Calculated properties

PBEsol run on Na₂TaWO₆ [R-3] finished: line resistivity at 8 nm linewidth and 300 K (square cross-section, spin-orbit effects included) = 39.5 uOhm cm
r2SCAN run on Na₄TeO₅ [P-1] finished: volume per atom = 12.1 A^3/atom; vs observed: volume 11.88 Å³/atom (diffraction)
r2SCAN run on Sc₃SiSe₂ [Immm] finished: volume per atom = 20.5 A^3/atom
r2SCAN run on Si₃₁C₃₃ [P3m1] (remark: without LO-TO splitting) finished: top zone-centre optical mode = 976 cm^-1
r²SCAN+rVV10 run on RbBaP [Pbcn] finished: bulk modulus K = 15 GPa
anisotropic Eliashberg theory in r²SCAN run on Sc₆As₅Se [C2/m] finished: anisotropic Eliashberg Tc (r2SCAN) = 0.0 K
phonons alone in r²SCAN, at 300 K run on TiBeB [Imma] finished: electronic mean free path ℓ at T = 300 K calculated with r²SCAN = 7.6 nm
r2SCAN run on calcium titanium trioxide [R3c] finished: density ρ = 3.98 g/cm³, formation energy ΔEcp relative to the most competing phases = 10 meV/atom, cohesive energy = 6.50 eV atom⁻¹; vs observed: CaTiO3 (Pnma): density 4.1 g/cm³ (293 K)
r2SCAN run on Mg₆Pd₃Sn [Cmmm] finished: room-temperature resistivity = 12.9 uOhm cm
HSE06 run on MgSn₃Te₄ [R3m] finished: calculated bandgap = 1.05 eV
r2SCAN run on Ca₄LaO₅ [I4/m] finished: density ρ = 4.33 g/cm³, formation energy ΔEcp relative to the most competing phases = 87 meV/atom, cohesive energy = 5.75 eV atom⁻¹, total DOS at the Fermi energy = 0.20 per eV per atom
r²SCAN+D4 run on CdI2-type germanium ditelluride, (11-21) facet (remark: perhaps lowered by a distortion) finished: γ_surf = 0.12 J/m^2
r²SCAN, from the optical spectrum run on VRuRh₆Ir [Fmm2] finished: plasma frequency ωp of the free electrons = 4.95 eV
r²SCAN+rVV10 run on CsAlSb₄ [Pnma], (103) facet (remark: perhaps lowered by a distortion) finished: γ_surf = 0.54 J/m^2
r2SCAN run on ScRh2Al [Fm-3m] finished: E_f = -1.16 eV atom⁻¹
r²SCAN+rVV10, from the optical spectrum run on K6ScHf2Te6Cl3 [P-31m], wavelength: 555, thickness: 200 finished: plasma frequency ωp of the free electrons = 2.15 eV
r2SCAN run on HoRuAsO [P4/nmm], (001) surface finished: γ_surf = 1.22 J/m^2
Eliashberg theory (on r²SCAN's linear response, with PBEsol's spin-orbit correction) run on VReB₂ [Amm2], spin-orbit: if heavy finished: Tc (isotropic Migdal–Eliashberg) = 4.0 K, superconducting transition temperature from anisotropic Eliashberg theory in r2SCAN, including any correction for spin-orbit coupling = 4.7 K, λ = 0.59, α²F-weighted log-average phonon energy from r2SCAN, including any correction for SOC = 26.4 meV, electronic heat capacity coefficient calculated with r2SCAN, after any correction for spin-orbit interaction = 7.36 mJ/(mol K²), defect-free London length λL calculated with r2SCAN, including the spin-orbit correction if any = 42 nm
an optimally tuned hybrid (PBE-based, with a spin-orbit correction) run on CuCdZnAlTe₄ [I-4] finished: calculated lowest direct band gap minus fundamental band gap from the optimally tuned hybrid = 0.00 eV
HSE06 with spin-orbit coupling run on pilsenite (Bi₄Te₃) [R-3m] finished: energy gap Eg from HSE06 with spin-orbit interaction = 0.00 eV, HSE06 topological band gap = 0.00 eV
r2SCAN run on tristrontium tungstate [R-3c] finished: density ρ = 5.80 g/cm³, formation energy ΔEcp relative to the most competing phases = 31 meV/atom, cohesive energy = 6.00 eV atom⁻¹
r2SCAN run on Sc5Hf3N8 [R-3m] finished: magnetization M = 0.00 μB/atom
r2SCAN run on Pd₂Al₂GeSi [Pnma] finished: volume per atom = 16.6 A^3/atom
rev-vdW-DF2 run on SbAs9Cl26 [P1] finished: volume per atom = 28.3 A^3/atom
PBEsol run on Cs₂Te₂Se [Cc] finished: volume per atom = 39.9 A^3/atom
HSE06 run on YbTe [Fm-3m] finished: calculated bandgap = 0.95 eV; vs observed: band gap 2.0 eV
HSE06 run on spinel dimagnesium silicate finished: calculated bandgap = 6.99 eV; vs observed: Mg2SiO4 (forsterite, Pnma): band gap 8.8 eV (298 K, approximate value)
PBEsol, for the best-conducting or the mean polarisation run on CaY3Te4 [Pm-3m], wavelength: 555, thickness: 200 (remark: above a zero of ε1 at 1.81 eV that is too damped to count) finished: lowest plasmon energy for the most conductive or the average polarisation = 15.30 eV
strained cells' stresses (r²SCAN+U) run on Ca₂W₃O₈ [Cm] finished: P-wave modulus M as provided to AMSET = 229 GPa
r²SCAN+rVV10, without spin-orbit coupling, at 300 K run on KNbS₂ [P6₃/mmc] finished: m*_DOS,e = 3.70 m0, hole density-of-states effective mass = 0.55 m0
r2SCAN run on LaBS3 [Pna21] finished: R(58.4 nm) from TDDFT = 8.1 %, R(30.4 nm) from TDDFT = 0.62 %, inverse absorption coefficient α⁻¹ at 58.4 nm from time-dependent density functional theory = 11.5 nm, inverse absorption coefficient α⁻¹ at 30.4 nm from time-dependent density functional theory = 79.6 nm
perturbation theory (r²SCAN) run on Rb₂TlGaSn₄ [Cc], temperature: 600, bands: hse06, carriers: holes, doping: 19 finished: ion-clamped dielectric constant passed to AMSET = 29.1